Computed values

| formula | symmetry | case | method | remark | result | lab value |
|---|---|---|---|---|---|---|
| intermetallic CoCuAuNi2 | P4mm, #99 | +1.6% (001) biaxial strain | HISS | - | near-Fermi-level density of states (DOS, window half-width ≈ 0.2 eV) 0.223 states/eV per atom; spin polarization around the Fermi energy -9.98 %; max. atomic spin moment m_s 1.888 μ_B | - |
| intermetallic Ti4Ag3Au5 | I4mm, #107 | - | DFT-r2SCAN | - | lattice parameter a 4.317 Å; c-axis length 22.24 Å; density ρ 12.02 g/cm³; mean NN distance 2.799 Å | - |
| intermetallic MnGa2Al6 | P-62c, #190 | - | SOGGA | - | calculated band-gap energy 0.00 eV | - |
| Co2IrNi | P4/mmm | - | DFT-PBEsol | - | calculated band-gap energy 0.00 eV | - |
| nickel platinum telluride (NiPtTe10) | C2/m, #12 | +2% (001) biaxial strain | DFT-r2SCAN | - | near-Fermi-level density of states (DOS, window half-width ≈ 0.4 eV) 0.402 states/eV per atom; E_strained − E_unstrained 6.234 meV atom⁻¹; half-trace of the in-plane stress tensor (compression negative) 1.604 GPa | - |
| intermetallic LuPd3Au | P1, #1 | P1-ordered, unlike-pair fraction 39% | DFT-r2SCAN | - | formation energy -0.69 eV per atom | - |
| silver palladium mercury chloride (Ag2PdHg2Cl8) | C2/m, #12 | - | rVV10 | - | calculated band-gap energy 0.85 eV | - |
| Ga4AlAs3Sb2 | Imm2, #44 | - | SevenNet-0+D3(BJ) (machine-learned potential) | - | formation energy -0.24 eV per atom | - |
| SrCu2GeSe4 | I-42m, #121 | - | SevenNet-l3i5 (machine-learned potential) | - | isotropic shear modulus μ (Hill approximation) 10.40 GPa; Young's modulus (Voigt–Reuss–Hill average) 28.74 GPa; stiffness matrix element C11 77.63 GPa; stiffness matrix element C12 54.97 GPa; stiffness matrix element C13 38.78 GPa; stiffness matrix element C33 32.36 GPa | - |
| bismuth oxide fluoride (BiOF) | R-3m, #166 | - | DFT-r2SCAN | - | stiffness matrix element C33 101.2 GPa; stiffness matrix element C44 31.53 GPa; ν_VRH 0.303; polycrystalline longitudinal sound velocity 3.823 km s⁻¹; transverse acoustic velocity v_T in polycrystalline form 2.034 km s⁻¹; θ_D from the mean sound velocity 271.5 K | - |
| zirconium molybdenum sulfide (ZrMoS4) | C2/m, #12 | - | rev-vdW-DF2 | - | volume 19.5 Å^3/atom | - |
| intermetallic FeCoPdNi | P2/m, #10 | +0.5% (001) biaxial strain | LAK | doubtful: the run may have ended in a false, metastable or unconverged electronic or spin state | near-Fermi-level density of states (DOS, window half-width ≈ 0.2 eV) 0.629 states/eV per atom; average band velocity magnitude at E_F 4.177 10⁵ m/s; spin polarization around the Fermi energy -60.37 %; max. atomic spin moment m_s 3.152 μ_B | - |
| intermetallic W4Ru2CoCu | Amm2, #38 | - | DFT-PBEsol | - | near-Fermi-level density of states (DOS, window half-width ≈ 0.2 eV) 0.719 states/eV per atom | - |
| zinc molybdenum fluoride (ZnMoF6) | P4/mmm, #123 | P4/mmm-ordered, unlike-pair fraction 67% | DFT-r2SCAN | - | volume 15.9 Å^3/atom | - |
| lanthanum ruthenium iron silicide (La2RuFeSi4) | Amm2, #38 | - | RPA@r2SCAN | - | formation energy -0.68 eV per atom | - |
| Ga3AlNAs3 | P3m1, #156 | - | DFT-r2SCAN | - | compression modulus 83 GPa | - |
| SrCF | C2/m, #12 | -4.5% biaxial strain parallel to (001), zero out-of-plane strain | DFT-r2SCAN | - | CBM effective mass 0.80 m_0 | - |
| CTe2 | Pa-3 | - | MS2 | - | calculated lowest direct band-gap energy E_dir 1.417 eV | - |
| intermetallic PuIn2 | Fd-3m, #227 | - | DFT-PBEsol | - | density ρ 10.69 g/cm³; mean NN distance 3.133 Å; lattice parameter a 8.380 Å; average In-site bond length (6 nearest neighbors) 2.963 Å | - |
| C40 VSi2 | P6222 | - | DFT-PBEsol | - | near-Fermi-level density of states (DOS, window half-width ≈ 0.2 eV) 0.587 states/eV per atom | - |
| CuAl2-type iron digermanide | - | -0.75% uniaxial strain parallel to [001] | DFT-PBEsol | - | net magnetization 0.35 μ_B/atom | - |
| Zr4RhMn | I422 | - | N12 | - | calculated band-gap energy 0.00 eV | - |
| intermetallic Nd2MnRePb2 | P-4m2, #115 | - | PBEsol+DMFT | - | maximum PM-phase persistent d-shell moment 3.272 μ_B; maximum short-time (τ = 0) d-shell moment 3.480 μ_B | - |
| Sn5Se5S | Cm | - | WC | doubtful: it includes the strain energy of another functional's geometry | formation energy -0.42 eV per atom | - |
| intermetallic NiAgAl2 | Fm-3m, #225 | - | DFT-HSE06 | - | min. optical phonon freq. at Γ (imag. as negative) 112.0 cm^-1 | - |
| intermetallic YHf2Al4 | I4/mmm, #139 | -0.8% (001) biaxial strain | DFT (LDA) | - | near-Fermi-level density of states (DOS, window half-width ≈ 0.2 eV) 0.815 states/eV per atom | - |
| Ta2Nb4As3Bi3 | Cm, #8 | -3% (100) biaxial strain | PET-OMat-S (machine-learned potential) | - | E_strained − E_unstrained 26.29 meV atom⁻¹; half-trace of the in-plane stress tensor (compression negative) -6.490 GPa | - |
| MnSi | P213 | on the lattice of WSi | DFT-r2SCAN | - | stiffness matrix element C44 46.12 GPa; max. atomic spin moment m_s 2.906 μ_B; ν_VRH -0.083; polycrystalline longitudinal sound velocity 4.391 km s⁻¹; transverse acoustic velocity v_T in polycrystalline form 3.221 km s⁻¹; θ_D from the mean sound velocity 425.2 K | unstrained MnSi (B20, P213): ordered moment 0.4 μB (for Mn, approximate, helical ordered state); unstrained MnSi (phase not stated): Debye temperature 660 K (from elastic constants, calculated from measured elastic constants) |
| NaInSe2 | R-3m | - | DFT-PBEsol | - | volume 23.8 Å^3/atom | volume 23.79 Å³/atom (diffraction) |
| C3H3ClN2O3 | P21/m, #11 | - | r2SCAN+D3(BJ) | doubtful | hole effective mass (harmonic mean over directions) 3.503 m_0 | - |
| CaFeOTe | P21/m, #11 | -2% (001) biaxial strain | B3PW91 | - | max. atomic spin moment m_s 3.480 μ_B | - |
| BaScGeF | P4/nmm, #129 | - | DFT-HSE06 | - | calculated lowest direct band-gap energy E_dir 1.443 eV | - |